Computed values

## TiHg [P4/mmm]
r²SCAN results
ΔEf: -0.12 eV atom⁻¹

## tetragonal SrCu9Zn2 [I4_1/amd], wavelength: 633, thickness: 10
PBEsol results
b* component in CIE L*a*b* color space: 7
chroma C*: 9
α_sol (flat surface): 22 %
visible light transmission (VLT) at 10 nm film thickness: 39 %
bandwidth of hyperbolic dispersion: 0.00 eV
variation of reflectance R with polarisation at 633 nm: 2 points

## TiSn(BO3)2 [R-3]
HSE06 results
theoretical energy gap: 3.17 eV

## orthorhombic Na6HgBi5 [Cmmm]
r²SCAN results
ΔEf: -0.37 eV atom⁻¹

## Ni3RhSi4 [Pmn21]
r²SCAN results
intrinsic resistivity at 300 K: 28.1 uOhm cm

## L12 TiIr3
r2SCAN, from the optical spectrum results
Drude plasma frequency: 6.04 eV

## CaLaGa3OS6 [P21]
r2SCAN+rVV10 results
K0: 65 GPa

## orthorhombic ScTi2N3 [Immm]
phonons alone in r2SCAN, at 300 K results
r2SCAN electron mean free path at 300 K, including any spin-orbit correction: 4.9 nm
intrinsic (phonon-limited) resistivity ρ at 300 K: 19.13 uOhm cm

## Al2GeSe [I-42d]
HSE06 results
ΔEf: -0.43 eV atom⁻¹

## orthorhombic NiSi [Pnma]
r²SCAN results
rigidity modulus: 93 GPa
Young's modulus E: 239 GPa
observed: NiSi (Pnma): Young's modulus 132 GPa (average in polycrystalline thin film)

## orthorhombic Th3WN6 [Cmc2_1]
r²SCAN results
ΔEf: -1.67 eV atom⁻¹

## Hf4SiN3 [P63/mmc]
r²SCAN results
bandwidth of hyperbolic dispersion: 0.00 eV
chroma C*: 1
L* value: 86
a* (redness/greenness): 0.00
b* component in CIE L*a*b* color space: -1
lowest plasma energy Ep over electric-field directions: 4.57 eV

## B1 SrO, temperature: 300
r²SCAN results
κL,c(300 K) from DFT (r2SCAN) + phonon BTE: 13.35 W/m·K
observed: thermal conductivity 10 W/(m K) (300 K)

## γ-MgH2 [Pbcn]
derived from the Bethe-Salpeter equation (on r2SCAN's bands, from G0W0's gap), with any spin-orbit correction results
optical gap (first bright exciton, SOC-corrected): 6.16 eV

## tetragonal YRh3P [I4mm]
r²SCAN results
phonon-limited resistivity at 300 K along the most conductive direction (r2SCAN, with any spin-orbit correction): 26.20 uOhm cm

## rhombohedral Ba2Ta15O32 [R-3]
r²SCAN results
bandwidth of hyperbolic dispersion: 0.00 eV
chroma C*: 5
L* value: 57
a* (redness/greenness): 0.00
b* component in CIE L*a*b* color space: 5
lowest plasma energy Ep over electric-field directions: 0.62 eV